Computed values

formula	space group	observed	method	remark	result
Ba2Mn2SnP4	P-4m2	-	r²SCAN	-	largest local moment 3.69 Bohr magnetons; net magnetization 0.00 T; energy by which FM order is favored over the best competing order -518 meV per magnetic atom
NaVO₂	P6₃/mmc	NaVO2 (C2/m): ordered moment 0.98 μB (powder, for V)	r²SCAN	-	largest local moment 1.46 Bohr magnetons; net magnetization 0.00 T; energy by which FM order is favored over the best competing order -51 meV per magnetic atom
Na₂RuNbO₆	P2₁/c	-	r2SCAN+rVV10	-	largest local moment 1.43 Bohr magnetons; net magnetization 0.00 T; energy by which FM order is favored over the best competing order -135 meV per magnetic atom
C15 ZrCo₂	-	-	r²SCAN	-	largest local moment 1.39 Bohr magnetons; net magnetization 0.56 T; absolute spin polarisation at the Fermi level 33 %; energy by which FM order is favored over the best competing order 47 meV per magnetic atom
NaEuPS₄	Ama2	-	r²SCAN	the magnetic order is undecided	largest local moment 6.84 Bohr magnetons; net magnetization 0.50 T; energy by which FM order is favored over the best competing order 0.0 meV per magnetic atom
LiMn₂N₂	I4/mmm	-	r²SCAN	-	largest local moment 3.33 Bohr magnetons; net magnetization 0.00 T; absolute spin polarisation at the Fermi level 0.0 %; energy by which FM order is favored over the best competing order -214 meV per magnetic atom
AgCuF4	P21/c	-	r²SCAN	-	largest local moment 0.87 Bohr magnetons; net magnetization 0.00 T; energy by which FM order is favored over the best competing order -2 meV per magnetic atom
Co₄Ge₂P₇S₃	P1	-	r²SCAN	-	largest local moment 0.20 Bohr magnetons; net magnetization 0.00 T; energy by which FM order is favored over the best competing order -3 meV per magnetic atom
Na₃Cu₂SbO₆	C2/m	-	r²SCAN	-	largest local moment 0.66 Bohr magnetons; net magnetization 0.00 T; energy by which FM order is favored over the best competing order -10 meV per magnetic atom
NaMnCrTe₂	I4̄m2	-	r2SCAN+rVV10	-	largest local moment 4.09 Bohr magnetons; net magnetization 0.00 T; energy by which FM order is favored over the best competing order -473 meV per magnetic atom
KCrV₃O₅	Pm	-	r2SCAN+U	the magnetic order is undecided	largest local moment 2.46 Bohr magnetons; net magnetization 0.00 T
LiMoF₆	Fm3̄m	-	PBE	-	largest local moment 0.53 Bohr magnetons; net magnetization 0.09 T; absolute spin polarisation at the Fermi level 100 %; energy by which FM order is favored over the best competing order 13 meV per magnetic atom
NaAgFe₂Se₄	I4̄	-	r2SCAN+rVV10	-	largest local moment 3.45 Bohr magnetons; net magnetization 0.00 T; energy by which FM order is favored over the best competing order -469 meV per magnetic atom
Cr3V2O10	P1	-	r2SCAN+U	-	largest local moment 2.24 Bohr magnetons; net magnetization 0.63 T; energy by which FM order is favored over the best competing order 2.8 meV per magnetic atom
CaUF₆	Pmma	-	r²SCAN	the magnetic order is undecided	largest local moment 1.69 Bohr magnetons; net magnetization 0.24 T; energy by which FM order is favored over the best competing order 0.0 meV per magnetic atom
NaAgMnI₄	I4̄	-	r²SCAN	-	largest local moment 4.44 Bohr magnetons; net magnetization 0.00 T; energy by which FM order is favored over the best competing order -1 meV per magnetic atom
MnCrMoO₆	P4₂nm	-	r2SCAN+U	-	largest local moment 2.84 Bohr magnetons; net magnetization 0.89 T; energy by which FM order is favored over the best competing order 25 meV per magnetic atom
V₃Co₂Si	Fd3̄m	-	r²SCAN	the magnetic order is undecided	largest local moment 0.81 Bohr magnetons; net magnetization 0.64 T; absolute spin polarisation at the Fermi level 98 %
Sr₂MnRuO₆	I4/m	-	HSE06	-	largest local moment 3.22 Bohr magnetons; net magnetization 0.00 T
RbMn₂ScS₄	Cmme	-	r2SCAN+rVV10	-	largest local moment 4.06 Bohr magnetons; net magnetization 0.00 T; energy by which FM order is favored over the best competing order -121 meV per magnetic atom
AgVP₂S₆	P2/c	-	r2SCAN+rVV10	-	largest local moment 1.63 Bohr magnetons; net magnetization 0.00 T; energy by which FM order is favored over the best competing order -78 meV per magnetic atom
ThMnSiN	P4/nmm	-	r²SCAN	-	largest local moment 3.24 Bohr magnetons; net magnetization 0.00 T; absolute spin polarisation at the Fermi level 0.0 %; energy by which FM order is favored over the best competing order -52 meV per magnetic atom
ZrCrB₄	Cmmm	-	PBE	-	largest local moment 0.74 Bohr magnetons; net magnetization 0.00 T; absolute spin polarisation at the Fermi level 0.0 %; energy by which FM order is favored over the best competing order -30 meV per magnetic atom
Mn7PoO12	Pmm2	-	r²SCAN	-	largest local moment 3.87 Bohr magnetons; net magnetization 1.59 T; absolute spin polarisation at the Fermi level 100 %
KLaCo2O5	P4/mmm	-	r2SCAN+U	-	largest local moment 2.71 Bohr magnetons; net magnetization 0.00 T; energy by which FM order is favored over the best competing order -348 meV per magnetic atom
La4NpN5	I4/mmm	-	r²SCAN	the magnetic order is undecided	largest local moment 2.66 Bohr magnetons; net magnetization 0.20 T; absolute spin polarisation at the Fermi level 42 %; energy by which FM order is favored over the best competing order 0.0 meV per magnetic atom
PrFe₂B₆	Cmmm	-	PBE	4f moments left out	largest local moment 1.22 Bohr magnetons; net magnetization 0.00 T; absolute spin polarisation at the Fermi level 0.0 %; energy by which FM order is favored over the best competing order -19 meV per magnetic atom
LiCoCu2	P-6m2	-	r²SCAN	the magnetic order is undecided	largest local moment 1.90 Bohr magnetons; net magnetization 0.00 T; absolute spin polarisation at the Fermi level 0.0 %; energy by which FM order is favored over the best competing order -2 meV per magnetic atom
Ba₂FeO₄	C2/m	-	r²SCAN	-	largest local moment 2.88 Bohr magnetons; net magnetization 0.00 T; energy by which FM order is favored over the best competing order -9.8 meV per magnetic atom
RbCuFeF₆	P1	-	r2SCAN+U	-	largest local moment 4.03 Bohr magnetons; net magnetization 0.00 T; energy by which FM order is favored over the best competing order -51 meV per magnetic atom
AgNiCl₃	R3c	-	r2SCAN+U	-	largest local moment 1.66 Bohr magnetons; net magnetization 0.00 T; energy by which FM order is favored over the best competing order -68 meV per magnetic atom
LiNi3	Imm2	-	r²SCAN	-	largest local moment 0.65 Bohr magnetons; net magnetization 0.46 T; absolute spin polarisation at the Fermi level 55 %; energy by which FM order is favored over the best competing order 40 meV per magnetic atom